Computed values

Co5 Ni1 (Cmmm, no. 65) was studied in GGA-PBEsol, where its E_f equals 0.01 eV/atom.
Within sX-LDA, C1 P4 Si2 (Aea2, no. 41) (+1.8% [010]/[100] shear strain) is found to have a calculated direct band gap of 0.930 eV.
Within AK13, O3 Pb1 Sn1 (R3̄, no. 148) (constrained to the CaSnO₃ lattice) is found to have a calculated band gap E_g of 2.74 eV. Measurements on unstrained O3 Pb1 Sn1 (Fd-3m) find a band gap of 2.8 eV (powder, UV-vis diffuse reflectance).
Within DFT-LDA, Br3 Y1 (R3̄, no. 148) (remark: doubtful) is found to have an electron effective mass of 1.29 mₑ.
Within optB88-vdW, C2 Ga2 Mn1 V3 (P3̄m1, no. 164) (P3̄m1-ordered, unlike-pair fraction 17%) is found to have a DOS near E_F (about ±0.4 eV) of 0.619 states/eV per atom, a near-E_F spin polarization of 4.36 % and a largest single-site spin moment (m_max) of 2.320 μ_B.
Al1 As4 Ga5 N2 (Cm, no. 8) (under uniaxial strain of +1.5% in the [001] direction) was studied in DFT-LDA, where its calculated band gap E_g equals 0.00 eV.
HfNbSe2Te2 (Cm) was studied in r2SCAN+rVV10, where its DOS near E_F (about ±0.2 eV) equals 0.472 states/eV per atom.
Within HSE, Ag5 Ga1 Mn2 (Pbam, no. 55) (remark: not the ground state) is found to have a DOS near E_F (about ±0.4 eV) of 0.306 states/eV per atom, a near-E_F spin polarization of -12.31 % and a largest single-site spin moment (m_max) of 4.612 μ_B.
Zr2OsCo (R-3m) was studied in PET-OMat-S (machine-learned potential) (remark: not the ground state), where its E_f equals -0.45 eV/atom.
Within rev-vdW-DF2, Se1 Te1 Zr1 (P3m1, no. 156) is found to have a mean atomic volume of 27.4 Å^3/atom.
Within r²SCAN, Al2 Ir2 Mn1 Pd1 Ti2 (P4̄m2, no. 115) (under biaxial strain of +2.4% in the (001) plane, other dimensions fixed) (remark: doubtful) is found to have an E_strained − E_unstrained of 21.80 meV/atom.
Cd2 Mg1 Se4 Zn1 (P4̄2m, no. 111) was studied in r²SCAN, where its bulk elastic modulus equals 54 GPa.
L10 NiFe (P4/mmm) (+0.75% uniaxial strain along [110]) was studied in MEAM (force field), where its mean atomic volume equals 11.5 Å^3/atom. In experiments on unstrained NiFe (P4/mmm), the volume is 11.49 Å³/atom (diffraction).
Within TPSSh, In2GaAlN4 (Imm2) is found to have a calculated direct band gap of 1.260 eV.
Hf1 N8 Nb6 Zr1 (Fmmm, no. 69) was studied in r²SCAN, where its density ρ equals 8.870 g/cm^3, its average nearest-neighbor distance equals 2.201 Å, its lattice parameter along the a axis equals 6.301 Å, its lattice constant b equals 8.881 Å, its cell length c equals 12.57 Å and its mean distance between the niobium site and the 6 closest atoms equals 2.223 Å.
Within DFT-LDA, Ni2 Pt1 Ru7 (P3m1, no. 156) is found to have a DOS near E_F (about ±0.2 eV) of 1.079 states/eV per atom.